crystal	space group	system	theory	remark	result	measured
L11 PtCu	#166	-	optPBE-vdW	-	ab-plane ρ × λ 6.910 10⁻¹⁶ Ω m²; c-axis resistivity scaling figure of merit (ρ_0λ) 15.74 10⁻¹⁶ Ω m²	-
trigonal Ti2TaNbN4	#156	-	DFT (r2SCAN)	-	volume per atom 12.6 Å3/atom	-
rhombohedral Ba2CaSi6	#148	-	hybrid DFT (HSE06)	-	theoretical VBM–CBM gap 0.00 eV	-
trigonal NaAlSe2	#164	-	DFT (PBEsol)	-	lowest zone-center optical phonon frequency (negative if imaginary) 122.4 cm⁻¹; relative permittivity ε_r (electronic contribution, averaged over directions) 6.558; orientation-averaged phonon thermal conductivity at 300 K 4.612 W m⁻¹ K⁻¹; phonon thermal conductivity perpendicular to the c-axis at 300 K 5.648 W m⁻¹ K⁻¹; κ_L,c(300 K) 2.541 W m⁻¹ K⁻¹; isotropic average of the lattice thermal conductivity tensor at 300 K in the absence of isotopic disorder 4.706 W m⁻¹ K⁻¹	-
tetragonal YZr2Cu	#99	-	MS-PBEl	-	volume per atom 22.3 Å3/atom	-
Zr3As2O3	Cmcm	-	DFT (r2SCAN)	-	CBM effective mass 0.85 m_0	-
triclinic SiGeO4	#1	P = 4 GPa	MACE-MPA-0 (machine-learned potential)	-	volume per atom 12.5 Å3/atom	-
tetragonal MgZr3Ti2	#123	-	WC	-	volume per atom 20.6 Å3/atom	-
tetragonal Ga2AlN3	#119	-	B3LYP	-	theoretical minimum direct energy gap 4.204 eV	Ga2AlN3 (alloy, P63mc): band gap 4.09 eV (film, photoluminescence peak)
rhombohedral Sc2In2AlN5	#166	P = 1.5 GPa	DFT (PBEsol)	-	lowest zone-center optical phonon frequency (negative if imaginary) 95.68 cm⁻¹; orientation-averaged phonon thermal conductivity at 300 K 8.905 W m⁻¹ K⁻¹; phonon thermal conductivity perpendicular to the c-axis at 300 K 10.03 W m⁻¹ K⁻¹; κ_L,c(300 K) 6.655 W m⁻¹ K⁻¹; isotropic average of the lattice thermal conductivity tensor at 300 K in the absence of isotopic disorder 8.913 W m⁻¹ K⁻¹	-
La2TeSeS	P2/m	-	PET-OMat-S+D3(BJ) (machine-learned potential)	-	enthalpy of formation -1.79 eV/atom	-
monoclinic Ba4AlGaTe8	#6	-	HISS	-	near-Fermi-level density of states (DOS, window half-width ≈ 0.4 eV) 0.057 states/eV per atom	-
hexagonal MnC2	#191	in the unit cell of MnB2	optB86b-vdW+SOC	-	magnetic moment 0.00 μ_B/atom	-
trigonal NaScCdCl6	#143	-	DD-RSH-CAM	-	theoretical VBM–CBM gap 5.50 eV	-
CsZnInBr4Cl2	C2	-	DFT (PBEsol)	-	enthalpy of formation -1.27 eV/atom	-
monoclinic MgCu2SnSSe3	#8	-	BEEF-vdW	-	enthalpy of formation -0.56 eV/atom	-
FeOsRhGe	F-43m	-	hybrid DFT (HSE06)	-	magnetic moment 1.20 μ_B/atom	-
SrMgO2	P4/nmm	-	rigid-ion Morse (force field)	without LO-TO splitting	highest phonon wavenumber at q = 0 (without LO–TO splitting) 675 cm⁻¹	-
tetragonal ZrVAg	#129	P = 2.5 GPa	DFT (r2SCAN)	-	volume per atom 17.5 Å3/atom	-
Cu3Au-type PdCu3	-	P = 3 GPa	DFT-LDA	without LO-TO splitting	highest phonon wavenumber at q = 0 (without LO–TO splitting) 268 cm⁻¹	-
trigonal CsTiO6I	#149	-	DFT (PBEsol)	-	volume per atom 17.3 Å3/atom	-
trigonal LiRhSe2	#164	-	DFT (r2SCAN)	doubtful	CBM effective mass 0.54 m_0	-
Cs3KAu2As2	Pm	-	r2SCAN+D4	-	direction-averaged hole mass m_h (harmonic mean) 1.427 m_0	-
hexagonal Au5Ag	#189	-	hybrid DFT (HSE06)	-	near-Fermi-level density of states (DOS, window half-width ≈ 0.2 eV) 0.241 states/eV per atom	-
orthorhombic Li2PbGeSe2S2	#42	-	DFT (r2SCAN)	-	largest normal-mode wavenumber at the simulation cell's Brillouin-zone center 385.5 cm⁻¹; energy of mixing ΔE_mix (reference states: Li2PbGeSe4 and Li2PbGeS4, both in space group I-42m) 5.351 meV per atom	-
tetragonal Ba4Hf3O10	#139	-	r2SCAN0	-	theoretical VBM–CBM gap 6.26 eV	-
Ir2ZnAl	P4/mmm	-	r2SCAN+SOC	-	volume per atom 13.4 Å3/atom	-
γ-cesium tin bromide	-	-	PET-OMAD-S+D3(BJ) (machine-learned potential)	-	enthalpy of formation -1.49 eV/atom	-
NaAlAsH	P63mc	-	DFT (r2SCAN)	without LO-TO splitting	highest phonon wavenumber at q = 0 (without LO–TO splitting) 1675 cm⁻¹	-
trigonal Cd2Mg2SeTe3	#156	shear strain of +4.5% between the [1-100] and [11-20] directions	DFT (PBEsol)	-	lowest zone-center optical phonon frequency (negative if imaginary) 22.20 cm⁻¹	-
cubic SrF2	Fm-3m	-	RPA@r2SCAN	-	enthalpy of formation -4.19 eV/atom	formation enthalpy -1216.3 kJ/mol (298 K)
tetragonal InBiV2O8	#119	-	mBEEF	-	volume per atom 13.3 Å3/atom	-